Relaxed structures from a DFT study of interstitial C in GeSe (Pnma)

They can include metastable forms and reference structures, such as a clean host or a free molecule. Learned potentials proposed many of the starting structures, and made any amorphous part.

A periodic cell (CGe24Se24, charge -1, atomic moments summing to 0.6 μB), relaxed in r2SCAN+rVV10 with forces of up to 0.11 eV/Å left:
49
Lattice="0 -3.7969 -9.0978 0 -11.3908 0 -10.9665 0 -4.5489" pbc="T T T"
Se -9.251 -12.288 -11.5
Se -9.247 -8.517 -11.465
Se -9.276 -4.715 -11.51
Ge -6.777 -12.255 -10.832
Ge -6.773 -8.49 -10.806
Ge -6.822 -4.668 -10.793
Ge -1.333 -8.599 -9.607
Ge -1.333 -12.293 -9.526
Se -7.169 -10.387 -9.189
Se -3.993 -4.842 -9.191
Se -7.25 -2.754 -9.165
Se -3.824 -12.394 -9.103
Se -3.833 -8.648 -9.115
Se -7.19 -6.595 -9.133
Ge -1.44 -4.924 -9.147
Ge -9.695 -6.591 -8.6
Ge -9.79 -2.818 -8.616
Ge -9.804 -10.364 -8.282
Ge -4.157 -6.734 -7.474
Ge -4.095 -10.519 -7.371
Ge -4.163 -2.964 -7.435
Se -1.644 -6.66 -7.083
Se -1.727 -2.925 -6.981
Se -9.302 -4.707 -6.915
Se -9.385 -12.332 -6.843
Se -1.627 -10.456 -6.831
Se -9.324 -8.436 -6.809
Ge -6.844 -12.274 -6.38
Ge -6.792 -4.66 -6.359
Ge -6.784 -8.476 -6.332
Ge -1.3 -4.794 -5.388
Ge -1.277 -8.714 -4.891
Ge -1.184 -12.06 -4.847
Se -7.109 -10.401 -4.657
Se -7.082 -6.57 -4.651
Se -7.102 -2.77 -4.669
Se -3.701 -4.839 -4.571
Se -3.666 -12.363 -4.451
Se -3.757 -8.629 -4.475
Ge -9.583 -10.387 -4.072
Ge -9.561 -6.594 -4.071
Ge -9.566 -2.855 -4.061
C -0.894 -10.355 -3.703
Ge -4.289 -10.511 -2.852
Ge -4.079 -6.698 -2.845
Ge -4.005 -2.956 -2.839
Se -1.623 -6.709 -2.225
Se -1.606 -2.883 -2.111
Se -1.794 -10.487 -2.036
